Calculated properties

Crystal, Symmetry, Case, Functional, Calculated E_gap [eV], experiment
MgZn2O3, P3m1, "P3m1-ordered, unlike-pair fraction 33%", GGA-PBEsol, 1.22, "MgZn2O3 (alloy, P63mc): band gap 3.99 eV (film, optical transmission)"